1. Ca4SnSiO8 (Cmmm, no. 65), constrained to the Ca4SiGeO8 lattice: mBEEF calculated energy band gap 5.12 eV
2. BaCa2Cu2Ga2 (R-3m, no. 166): r2SCAN a-axis lattice constant 4.387 Å, density 4.289 g/cm^3, average nearest-neighbor distance 2.817 Å
3. Ta4VB6 (Cmmm, no. 65): SOGGA11 mean atomic volume 10.7 Å³ per atom
4. CdSn4Se5 (I4/m, no. 87), (001) plane strained biaxially by -1.5%: HSE06 calculated energy band gap 0.24 eV
5. MgTi2TaO6 (R3, no. 146), (0001) plane strained biaxially by -0.8%: PBEsol+DMFT max. long-lived d moment (PM state) 0.613 μ_B, highest instantaneous on-site magnetic moment of the d electrons 1.467 μ_B, ratio of the quasiparticle effective mass to the band mass 1.544
6. SrLaZn2Si2 (Pmma): r2SCAN calculated energy band gap 0.00 eV
7. Na2K2ZnBi2 (R-3m, no. 166): HSE06 electron effective mass 0.16 m0
8. Sr4PSbICl (P-1, no. 2), P-1 atomic arrangement: PBEsol electron effective mass 0.38 m0
9. LaYMn4Si4 (P4/mmm): PBE a-axis lattice constant 3.946 Å, c-axis lattice parameter 10.51 Å
10. Hf5FeZn4 (P4/mmm, no. 123): PBEsol mean atomic volume 16.8 Å³ per atom
11. full-Heusler MnCo2Ge, (111) plane strained biaxially by -1%: HISS net magnetization 1.98 μB per atom; vs experiment: unstrained MnCo2Ge (Fm-3m): saturation moment per atom = 1.25 μB (polycrystal, 4.2 K, magnetisation at 70 kOe)
12. FeGe2 (I4/mcm, no. 140), ε_[100] = +3%, uniaxial: rVV10 calculated energy band gap 0.00 eV; vs experiment: unstrained FeGe2 (I4/mcm): band gap = 0 eV (metallic, no gap)
13. MnB (Cmcm): HISS mean density of states in a window of roughly ±0.2 eV centred on EF 0.229 states/eV per atom, spin polarization near the Fermi level -14.91 %, maximum local spin moment 2.878 μ_B
14. B2 AuY (Pm-3m): LDA mean atomic volume 21.6 Å³ per atom; vs experiment: volume = 22.54 Å³/atom (diffraction)
15. V3Ru2 (P4/mmm), +2% biaxial strain in the (110) plane, other dimensions held: WC mean density of states in a window of roughly ±0.2 eV centred on EF 1.238 states/eV per atom
16. C4H7BrINS2 (Cc, no. 9): r2SCAN+D3(BJ) mean atomic volume 13.9 Å³ per atom; vs experiment: volume = 14.56 Å³/atom (293 K, diffraction)
17. Fe5Ni6Sn (C2/m, no. 12): MACE-MPA-0 (machine-learned potential) mean atomic volume 12.0 Å³ per atom
18. PbHSeBr (P6_3mc, no. 186): PBEsol E_f -0.47 eV/atom
19. La2CuIrAs2O2 (P-4m2), -4.5% biaxial strain in the (001) plane, other dimensions held: PBEsol mean density of states in a window of roughly ±0.2 eV centred on EF 0.488 states/eV per atom, strain energy per atom 59.88 meV per atom, average in-plane stress (tensile positive) -13.01 GPa
20. Mg2SnSi2O8 (C2/m, no. 12): SevenNet-0 (machine-learned potential) lowest ω_opt(Γ) (< 0 if imaginary) 171.3 cm^-1
21. Ru2NiSnSi2 (P4/mmm, no. 123): LAK (remark: doubtful: it includes the strain energy of another functional's geometry) E_f -0.23 eV/atom
22. Sc3FeS6 (R-3, no. 148): PBEsol E_f -1.48 eV/atom
23. Al2CS (I-42d, no. 122): PBEsol+D3 electron effective mass 0.31 m0
24. Nb2NiPt (P2/m, no. 10), (001) plane strained biaxially by -0.75%: r2SCAN longest center-to-vertex distance in the Nb coordination polyhedron 3.006 Å, εzz (z normal to the (001) plane) 0.651 %
25. In2Te3 (I41md): M06-SX calculated direct band gap 2.139 eV, median ħω of optical transitions 4.925 eV; vs experiment: In2Te3 (F-43m): smallest direct gap = 1.14 eV (298 K)
26. YZnGa (Imm2, no. 44): vdW-DF mean density of states in a window of roughly ±0.2 eV centred on EF 0.631 states/eV per atom
27. RuNiPt6 (I4/mmm, no. 139): PBEsol E_f 0.00 eV/atom
28. Mg4Zn4S7Se (P3m1, no. 156), (10-10) plane strained biaxially by +3%: MACE-MPA-0 (machine-learned potential) strain energy per atom 12.23 meV per atom, average in-plane stress (tensile positive) 2.880 GPa
29. Cs4Au2SbP (Amm2, no. 38): r2SCAN electron effective mass 0.47 m0
30. Nb2BiO6 (C2/m, no. 12): PBEsol E_f -2.28 eV/atom
31. RbCuMnTe2 (I-4m2, no. 119): r2SCAN mean atomic volume 29.3 Å³ per atom
32. ZrO2 (P4_2/nmc, no. 137), sheared by +2.25% between the [100] and [001] axes: DSH calculated energy band gap 6.57 eV; vs experiment: unstrained ZrO2 (tetragonal, P42/nmc): band gap = 5.8 eV